DFT results

Formula & Space group & System & experiment & Theory & Result \\
\hline
GePt$_{2}$Si & #6 & at p = 6 GPa & - & DFT-PBEsol & lattice parameter a 5.629 angstrom; lattice parameter b 3.596 angstrom; unit-cell edge length c 11.91 angstrom; density 13.52 g/cm^3; average nearest-neighbor distance 2.438 angstrom; shortest center-to-vertex distance in the Pt coordination polyhedron 2.393 angstrom \\
CrHoO$_{6}$Te & #163 & - & - & PBE+U & lattice parameter a 5.181 angstrom; unit-cell edge length c 9.746 angstrom \\
Cs$_{3}$F$_{7}$Mn$_{2}$O$_{2}$ & #15 & - & - & PBE+U & lattice parameter a 6.413 angstrom; lattice parameter b 11.03 angstrom; unit-cell edge length c 15.51 angstrom; conventional unit cell angle β 92.50 deg \\
S$_{2}$Se$_{2}$TiZr & #156 & -4.5% (0001) biaxial strain & - & PBE+D3(BJ) & lattice parameter a 3.399 angstrom; unit-cell edge length c 11.80 angstrom; density 5.077 g/cm^3; average nearest-neighbor distance 2.498 angstrom; shortest center-to-vertex distance in the Zr coordination polyhedron 2.499 angstrom; maximum distance from Zr to its first-shell neighbors 2.650 angstrom \\
CuTi & #187 & - & CuTi (amorphous): density 6.25 g/cm³ & DFT-PBE & lattice parameter a 2.704 angstrom; unit-cell edge length c 4.557 angstrom; density 6.410 g/cm^3; average nearest-neighbor distance 2.704 angstrom \\
F$_{6}$LiMnTi & #150 & - & a = 8.755, c = 4.701 Å (trigonal, LiMnGaF6 type) & PBE+U & lattice parameter a 8.848 angstrom; unit-cell edge length c 4.789 angstrom \\
GeO$_{4}$Sn & #14 & -0.8% (001) biaxial strain & - & DFT-PBE & lattice parameter a 5.494 angstrom; lattice parameter b 4.654 angstrom; unit-cell edge length c 5.570 angstrom; density 6.428 g/cm^3; average nearest-neighbor distance 1.934 angstrom; shortest center-to-vertex distance in the Sn coordination polyhedron 2.056 angstrom \\
NbV2MoS6 & R3 & +1.5% biaxial strain in the (0001) plane & - & DFT-PBEsol & lattice parameter a 5.739 angstrom; unit-cell edge length c 17.11 angstrom; density 4.931 g/cm^3; average nearest-neighbor distance 2.364 angstrom; shortest center-to-vertex distance in the Nb coordination polyhedron 2.416 angstrom; maximum distance from Nb to its first-shell neighbors 2.476 angstrom \\
SnGe3S4 & Pm & - & - & rev-vdW-DF2 & lattice parameter a 4.309 angstrom; lattice parameter b 3.765 angstrom; unit-cell edge length c 10.78 angstrom; density 4.415 g/cm^3; average nearest-neighbor distance 2.481 angstrom; conventional unit cell angle β 90.18 deg \\
Hf$_{2}$O$_{8}$TiZr & #21 & -0.8% [001] uniaxial strain & - & DFT-r2SCAN & lattice parameter a 5.590 angstrom; lattice parameter b 10.36 angstrom; unit-cell edge length c 5.531 angstrom; density 6.469 g/cm^3; average nearest-neighbor distance 2.003 angstrom; shortest center-to-vertex distance in the Ti coordination polyhedron 1.955 angstrom \\
Bi2O3 & Fdd2 & +2% biaxial strain in the (010) plane & unstrained Bi2O3 (α (bismite), P21/c): density 9.371 g/cm³ (X-ray) & DFT-PBEsol & lattice parameter a 11.08 angstrom; lattice parameter b 16.71 angstrom; unit-cell edge length c 3.624 angstrom; density 9.224 g/cm^3; average nearest-neighbor distance 2.203 angstrom; shortest center-to-vertex distance in the O coordination polyhedron 2.199 angstrom \\
strontium zirconate & #74 & -2.4% (001) biaxial strain & unstrained SrZrO3 (Pnma): density 5.48 g/cm³ & DFT-PBE & lattice parameter a 5.716 angstrom; lattice parameter b 8.027 angstrom; unit-cell edge length c 5.955 angstrom; density 5.515 g/cm^3; average nearest-neighbor distance 2.168 angstrom; shortest center-to-vertex distance in the Zr coordination polyhedron 2.072 angstrom \\
Cd$_{2}$Pb$_{3}$Se$_{5}$ & #12 & - & - & DFT-r2SCAN & lattice parameter a 13.20 angstrom; lattice parameter b 6.065 angstrom; unit-cell edge length c 9.377 angstrom; density 7.653 g/cm^3; average nearest-neighbor distance 2.863 angstrom; conventional unit cell angle β 134.1 deg \\
3R beta-indium(III) selenide & - & +3% (0001) biaxial strain & unstrained In2Se3 (phase not stated): density 5.7 g/cm³; unstrained In2Se3 (α (rhombohedral, R), R-3m): a = 4.025, c = 28.762 Å & PBE+D3(BJ) & lattice parameter a 4.090 angstrom; unit-cell edge length c 26.33 angstrom; density 6.095 g/cm^3; average nearest-neighbor distance 2.748 angstrom; shortest center-to-vertex distance in the Se coordination polyhedron 2.690 angstrom; maximum distance from Se to its first-shell neighbors 2.978 angstrom \\
LiHS & Pmc21 & -1% uniaxial strain along [010] & LiHS (Pmc21): a = 6.149, b = 3.938, c = 7.834 Å (diffraction, on the paper's own axes); unstrained LiHS (P42/mmc): density 1.38 g/cm³ & DFT-PBEsol & lattice parameter a 6.130 angstrom; lattice parameter b 3.824 angstrom; unit-cell edge length c 7.719 angstrom; density 1.468 g/cm^3; average nearest-neighbor distance 1.724 angstrom; shortest center-to-vertex distance in the H coordination polyhedron 1.359 angstrom \\
Cd$_{6}$S$_{3}$Se$_{2}$Te & #156 & +1.5% (0001) biaxial strain & - & DFT-PBE & lattice parameter a 4.389 angstrom; unit-cell edge length c 20.96 angstrom; density 5.015 g/cm^3; average nearest-neighbor distance 2.625 angstrom; shortest center-to-vertex distance in the Se coordination polyhedron 2.670 angstrom; maximum distance from Se to its first-shell neighbors 2.691 angstrom \\
Cu$_{2}$O$_{4}$SnZn & #164 & -1% (0001) biaxial strain & - & DFT-PBEsol & lattice parameter a 3.200 angstrom; unit-cell edge length c 11.56 angstrom; density 6.074 g/cm^3; average nearest-neighbor distance 1.894 angstrom; shortest center-to-vertex distance in the Zn coordination polyhedron 2.097 angstrom; maximum distance from Zn to its first-shell neighbors 2.097 angstrom \\
MoS$_{4}$W & #187 & - & - & PBE+D3(BJ) & lattice parameter a 3.151 angstrom; unit-cell edge length c 12.10 angstrom; density 6.516 g/cm^3; average nearest-neighbor distance 2.403 angstrom; shortest center-to-vertex distance in the Mo coordination polyhedron 2.400 angstrom; maximum distance from Mo to its first-shell neighbors 2.400 angstrom \\
AgAlPtRu$_{2}$ & #107 & +3% [110] uniaxial strain & - & DFT-PBEsol & lattice parameter a 2.916 angstrom; unit-cell edge length c 16.99 angstrom; density 12.23 g/cm^3; average nearest-neighbor distance 2.594 angstrom; shortest center-to-vertex distance in the Pt coordination polyhedron 2.684 angstrom; maximum distance from Pt to its first-shell neighbors 2.916 angstrom \\
C$_{2}$GeSi & #187 & at p = 2 GPa & - & PBE+D3(BJ) & lattice parameter a 3.165 angstrom; unit-cell edge length c 6.540 angstrom; density 3.650 g/cm^3; average nearest-neighbor distance 1.828 angstrom; shortest center-to-vertex distance in the C coordination polyhedron 1.828 angstrom; maximum distance from C to its first-shell neighbors 1.828 angstrom \\
PbSnTe$_{2}$ & #166 & - & - & DFT-PBEsol & lattice parameter a 4.490 angstrom; unit-cell edge length c 22.04 angstrom; density 7.524 g/cm^3; average nearest-neighbor distance 3.160 angstrom \\
KO$_{6}$ScTi$_{2}$ & #38 & - & - & DFT-PBE & lattice parameter a 7.686 angstrom; lattice parameter b 5.498 angstrom; unit-cell edge length c 5.828 angstrom; density 3.719 g/cm^3; average nearest-neighbor distance 1.968 angstrom \\
Cu$_{2}$GaInO$_{4}$ & #51 & +1.5% [001] uniaxial strain & - & DFT-PBE & lattice parameter a 11.59 angstrom; lattice parameter b 3.171 angstrom; unit-cell edge length c 5.639 angstrom; density 6.019 g/cm^3; average nearest-neighbor distance 1.923 angstrom; shortest center-to-vertex distance in the Cu coordination polyhedron 1.861 angstrom \\
Ba2Ge & Pnma & -1% uniaxial strain along [100] & Ba2Ge (Pnma): a = 8.38, b = 5.48, c = 10.04 Å (diffraction, on the paper's own axes) & DFT-PBE & lattice parameter a 8.485 angstrom; lattice parameter b 5.477 angstrom; unit-cell edge length c 10.25 angstrom; density 4.843 g/cm^3; average nearest-neighbor distance 3.365 angstrom; shortest center-to-vertex distance in the Ba coordination polyhedron 3.352 angstrom \\